Simulation summary

Within PBEsol, FeTi4 [I4/m] is found to have a density of states within about 0.2 eV of the Fermi level of 1.296 states/eV per atom.
Experiment gives AgGaSe2 (I-42d) a volume of 24.42 Å³/atom (diffraction). Within PET-MAD-S 1.6 (machine-learned potential), chalcopyrite silver gallium selenide [I-42d] is found to have a volume of 24.9 Å³ per atom.
CuLaSeSO8 [P3m1] was studied in SevenNet-l3i5 (machine-learned potential), where its energy of formation equals -1.46 eV per atom.
Within r2SCAN, Ni2Ca2O5 [P4/mmm] (+2.4% isotropic strain within the (110) plane) is found to have an energy relative to the unstrained cell of 11.44 meV/atom and a mean in-plane stress, positive in tension of 6.733 GPa.
When CO2 (I, Pa-3) is measured, the bulk modulus is 6.1 GPa. carbon dioxide [P42/mnm] was studied in MACE-MPA-0+D3(BJ) (machine-learned potential) (remark: doubtful: it relaxed to a cell whose proportions differ from the given one's by over 8%), where its bulk modulus equals 8 GPa.
Within HSE06, anti-CdI2-type dititanium oxide is found to have a density of states within about 0.2 eV of the Fermi level of 0.227 states/eV per atom and a mean Fermi velocity of 6.007 10⁵ m/s.
Within WC, SnCe [Pm-3m] is found to have a density of states within about 0.2 eV of the Fermi level of 3.808 states/eV per atom, a mean Fermi velocity of 1.092 10⁵ m/s, a spin polarisation near the Fermi level of 69.32 % and a largest spin moment on one atom of 0.920 μB.
Within PBEsol, SnU [P63/mmc] (remark: doubtful) is found to have a density of states within about 0.2 eV of the Fermi level of 2.353 states/eV per atom.
Within r2SCAN, Ga2CuTi [Cmcm] is found to have a density of states within about 0.2 eV of the Fermi level of 0.592 states/eV per atom, a shear modulus (Hill average) of 54.20 GPa, a Young's modulus (Hill average) of 142.3 GPa, a Poisson's ratio (Hill average) of 0.312, a longitudinal speed of sound in a polycrystal of 5.291 km/s and a transverse speed of sound in a polycrystal of 2.764 km/s.
When unstrained GaTi3 (P63/mmc) is measured, the volume is 16.54 Å³/atom (diffraction). Within PBEsol, GaTi3 [I4/mmm] (+1% isotropic strain within the (001) plane) is found to have a volume of 15.9 Å³ per atom.
Within r2SCAN, Y4GaInN6 [C2/m] is found to have a hole mass (harmonic mean over directions) of 0.569 m_e.
Experimentally, unstrained SnNb2O6 (C2/c) has a volume of 12.87 Å³/atom (diffraction). foordite tin niobate (-2.4% strain applied along the [100] axis) was studied in PBEsol, where its volume equals 12.7 Å³ per atom.
MgNi2Ga [P4/mmm] was studied in HSE06, where its density of states within about 0.4 eV of the Fermi level equals 0.378 states/eV per atom.
Cu5Mo [Cmmm] was studied in PBEsol, where its volume equals 12.2 Å³ per atom.
FeTeCl7 [P1] was studied in vdW-DF2, where its largest spin moment on one atom equals 3.662 μB.
Ni4Fe5Si3 [Imm2] (ordering with Imm2 symmetry, 50% of pairs unlike) was studied in r2SCAN, where its net moment equals 1.01 μB per atom.
ZnAg2La4Mg [R-3m] was studied in LDA+SOC, where its density of states within about 0.2 eV of the Fermi level equals 1.175 states/eV per atom.
Within r2SCAN, NiAg2W3 [P4/mmm] (keeping the W3Ir2Ni lattice) is found to have a bulk modulus of 295 GPa.
Mg2Sn2P3As [C2] was studied in r2SCAN, where its mean electron mass equals 0.15 electron masses.
Within PET-OMat-S (machine-learned potential), Mn2CoPb3 [Cmmm] is found to have a bulk modulus of 1 GPa.
Within PBEsol, Nb3TiC2P2 [P3m1] is found to have an energy of formation of -0.98 eV per atom.
chalcopyrite-type zinc tin antimonide was studied in BEEF-vdW, where its energy of formation equals -0.07 eV per atom.
C4H3N3 [Pc] (+4.5% uniaxial strain along [001], other dimensions held) was studied in r²SCAN+D3(BJ)-ATM, where its calculated smallest direct gap equals 4.706 eV.
In the lab, unstrained VCo3 (P6/mmm) shows a volume of 11.21 Å³/atom (diffraction). VCo3 [P63/mmc] (-1% biaxial strain in the (10-10) plane) was studied in r2SCAN, where its volume equals 10.4 Å³ per atom.